DFT results

In the lab, FeNbO4 (alloy, Pbcn) shows a band gap of 2.08 eV (photoelectrochemical spectral response). Within r²SCAN-L, FeNbO₄ (F222) is found to have a calculated bandgap energy of 1.1 eV.
Within HSE06 hybrid DFT, MgCd₂HgSSe₃ (Pm) is found to have a calculated bandgap energy of 1.4 eV.